Calculated properties

cesium orthomolybdate (Cs2MoO4) [No. 12] | GGA-PBE | V/N: 24.4 A^3/atom [measured: Cs2MoO4 (Pnma): volume = 23.15 Å³/atom (diffraction)]
W3Se2S4 [No. 63] | r2SCAN+rVV10 | V/N: 19.0 A^3/atom
GdTa5Os4 [P4/m] | r²SCAN | V/N: 17.0 A^3/atom
BaSrScAlTe5 [No. 36] | r²SCAN | V/N: 33.8 A^3/atom
Ca2PbI6 [No. 162] | r2SCAN+rVV10 | V/N: 41.0 A^3/atom
W2IrB [Cmcm] | GGA-PBE | V/N: 13.0 A^3/atom
Ba3ReO2N3 [No. 12] | r²SCAN | V/N: 18.4 A^3/atom
Co5Ga3 [No. 55] | r²SCAN | V/N: 11.8 A^3/atom
Br2O3 [P1] | r2SCAN+rVV10 | V/N: 20.4 A^3/atom
AlGeSbO6 [No. 149] | r²SCAN | V/N: 9.6 A^3/atom
ZrRhB [P-62m] | GGA-PBE | V/N: 13.5 A^3/atom
Al3O3(BO3) [No. 2] | HSE | V/N: 8.9 A^3/atom
TiNbAs [No. 139] | r²SCAN | V/N: 16.3 A^3/atom
FeCuAl2 [No. 225], no spin | r²SCAN | V/N: 12.1 A^3/atom
K6Ni5Mn6O23 [No. 1] | r2SCAN+U | V/N: 12.7 A^3/atom
CsRbSe [R-3m] | r2SCAN+rVV10 | V/N: 45.4 A^3/atom
SrCoN [No. 131] | r²SCAN | V/N: 16.9 A^3/atom
NaBiTc2O6 [No. 146] | r²SCAN | V/N: 12.0 A^3/atom
V2P2O7 [C2/m] | r2SCAN+U | V/N: 11.2 A^3/atom
Li2ReI6 [No. 155] | r2SCAN+rVV10 | V/N: 33.1 A^3/atom
Pd3In [Pm-3m] | GGA-PBE | V/N: 16.5 A^3/atom
Ho5In3 [No. 55], no spin | r²SCAN | V/N: 27.8 A^3/atom
K2RuS2 [No. 71] | r2SCAN+rVV10 | V/N: 24.3 A^3/atom
MnFe2N3 [No. 119] | r²SCAN | V/N: 10.8 A^3/atom